Simulation summary

Compound  Symmetry  Case  measured  Method  Result
Ga₂AuIr₈Ta₉Ge₇  No. 119  -  -  DFT (r2SCAN)  net spin moment 0.00 μB per atom
ordered Mg₀.₅Cd₀.₅Te₀.₇₅Se₀.₂₅  No. 5  -  -  strained cells' stresses (r2SCAN+rVV10)  P-wave modulus (AMSET input) 61 GPa
In₇As₅S₃  No. 160  -  -  DFT (r2SCAN)  bulk modulus B 46 GPa
V3CoBe3B2  P-62m  (21-30) surface, no spin  -  DFT (r2SCAN)  surface energy per unit area 3.21 J/m^2
Sn3N4  Fd-3m  -  -  a learned potential, quasi-harmonic to first order, on a structure that the potential relaxed and DFT didn't  thermal expansion coefficient along the c axis at 300 K from a machine-learned potential 4.7 10⁻⁶/K
TiNbBi₂ intermetallic  No. 99  -  -  DFT (r2SCAN)  electrical resistivity of a square nanowire 8 nm wide at 300 K (r2SCAN) 24.8 uOhm cm
Ca₅YPbCBiO  No. 47  -  -  revTPSS  average volume per atom 23.6 A^3/atom
AlMgBO₄  No. 74  -  -  DFT (r2SCAN)  E_f -2.71 eV atom⁻¹
scandium oxide (Sc₄O₅)  No. 87  -  -  r2SCAN, harmonic  lowest Γ-point optical phonon frequency (r2SCAN, negative if imaginary) 188 1/cm; r2SCAN maximum zone-center phonon frequency without the nonanalytic correction 476 1/cm; r2SCAN frequency of the softest cell-doubling mode (imaginary shown as negative) 131 1/cm; r2SCAN imaginary soft-mode frequency (most negative value, 0 if none) 0 1/cm; max. phonon freq. (r2SCAN) 494 1/cm; r²SCAN mean phonon frequency 343 1/cm
β-arsenic telluride  No. 166  -  As2Te3 (C2/m): band gap = 1.0 eV (298 K), band gap = 0.43 eV; As2Te3 (monoclinic, C2/m): density = 6 g/cm³ (single crystal, 293 K)  HSE06+D3  calculated smallest valence-to-conduction band separation at the same k-point 0.77 eV; calculated band gap including spin-orbit coupling 0.37 eV; ρ 6.22 g/cm³; signed distance to the hull of all other phases (positive above) 59 meV/atom
Ca₂Cu₉Au intermetallic  No. 47  -  -  DFT (r2SCAN)  electrical resistivity at 300 K 6.8 uOhm cm
Ta₄C₃S₂  No. 160  -  -  DFT (r2SCAN)  ρ 10.92 g/cm³; signed distance to the hull of all other phases (positive above) 27 meV/atom; atomization energy per atom 7.61 eV atom⁻¹; total DOS at the Fermi energy 0.25 per eV per atom
ordered TaFe₂Ga₀.₅Al₀.₅  No. 123  -  -  DFT (r2SCAN)  average volume per atom 12.6 A^3/atom
GaSe (gallium selenide)  No. 58  -  GaSe (P-6m2): formation enthalpy = -159 kJ/mol (298 K)  HSE06+D3  E_f -0.58 eV atom⁻¹
Re₁₂Tl₃Rb₆Cs₃Te₂₉Se  No. 146  -  -  r2SCAN+rVV10  lattice thermal conductivity along the a axis at 300 K from the Boltzmann transport equation with r2SCAN 0.19 W/(m·K); phonon thermal conductivity along b at 300 K from r²SCAN Boltzmann transport calculations 0.19 W/(m·K); κL along c at 300 K (r2SCAN-BTE) 0.19 W/(m·K); r2SCAN BTE mean free path Λ50 at 50% thermal conductivity accumulation at 300 K 26.4 nm; average lattice thermal conductivity κL at 300 K without isotope scattering (Boltzmann transport equation, r2SCAN) 0.19 W/(m·K); four-phonon scattering rate of heat-carrying phonons normalized to their total rate at 300 K (Boltzmann equation, r2SCAN functional) 18.0 %
Pd₄Ag₃Zn intermetallic  No. 166  -  -  DFT (PBEsol)  net spin moment 0.00 μB per atom
cesium rhodium chloride (Cs₃Rh₂Cl₉)  No. 194  -  -  HSE06, with r2SCAN's spin-orbit correction  calculated energy gap of the photodiode's absorbing layer 3.03 eV
GeTe₂ (germanium ditelluride)  No. 122  temperature: 300  -  Boltzmann equation in PET-MAD, on a structure that the potential relaxed and DFT didn't  direction-averaged lattice thermal conductivity at 300 K from the phonon BTE with a machine-learning interatomic potential 0.17 W/(m·K); BTE-calculated κ_latt in the direction of easiest heat flow at 300 K (ML interatomic potential) 0.20 W/(m·K); lattice thermal conductivity along the least conductive direction at 300 K (BTE, machine-learned potential) 0.16 W/(m·K); max-to-min anisotropy ratio of the phonon thermal conductivity at 300 K from BTE calculations with a machine-learned force field 1.26; mean lattice contribution to the thermal conductivity at 300 K with all elements monoisotopic (Boltzmann equation, machine-learnt potential) 0.17 W/(m·K); average fractional linewidth Γ/ω at T = 300 K from the phonon BTE with an ML potential 4.04 %
ordered Ga₀.₅Al₀.₅F₃  No. 148  (01-12) surface  -  DFT (r2SCAN)  surface energy per unit area 0.96 J/m^2
C54 titanium disilicide  No. 70  -  volume = 14.14 Å³/atom (diffraction)  DFT (r2SCAN)  average volume per atom 14.0 A^3/atom
strontium hafnium tin sulfide (SrHfSnS₄)  No. 62  carriers: electrons  -  hybrid DFT (HSE06)  smallest vertical energy difference, up to 5 eV, between the electron band and the next band near the conduction band edge in HSE06 0.00 eV; limited electron m*_DOS (HSE06) 1.02 m0
magnesium vanadium oxide (MgV₄O₉)  No. 85  -  -  r2SCAN+U  maximum local magnetic moment 0.71 μ_B; μ_0M_s 0.00 T; energy of the lowest non-ferromagnetic order relative to the ferromagnetic state -3 meV per magnetic atom
ordered Ta₀.₅Nb₀.₅C  No. 194  -  -  DFT (r2SCAN)  bulk modulus B 324 GPa
SO₂ (sulfur dioxide)  No. 41  -  -  BSE on r2SCAN  S K-edge linear dichroism 0.87 Mb; energy of the first S K-edge peak below the conduction band minimum (BSE) 6.3 eV